Pb3O4 (Pbam), +1.5% uniaxial strain along [010]
functional: PBEsol
volume per atom: 16.8 Å³ per atom
expt.: unstrained Pb3O4 (P42/mbc): volume 18.20 Å³/atom (293 K, diffraction)

LiAlSn<sub>2</sub>O<sub>6</sub> (R3)
functional: SevenNet-l3i5 (machine-learned potential)
stiffness matrix element C44: 74.80 GPa
highest Γ-point phonon frequency of the simulation cell: 674.5 cm⁻¹
Voigt-Reuss-Hill Poisson ratio ν<sub>VRH</sub>: 0.237
v<sub>L</sub> (polycrystal): 6.455 km/s
polycrystalline transverse sound velocity: 3.789 km/s
Debye characteristic temperature from elastic data: 562.3 K

LiMgTlO3 (Imm2)
functional: PBEsol
effective mass of electrons: 0.23 m_e

Sc<sub>6</sub>Au<sub>4</sub>AlIn (I4/mmm)
functional: LDA
remark: doubtful: it includes the strain energy of another functional's geometry
enthalpy of formation: -0.71 eV/atom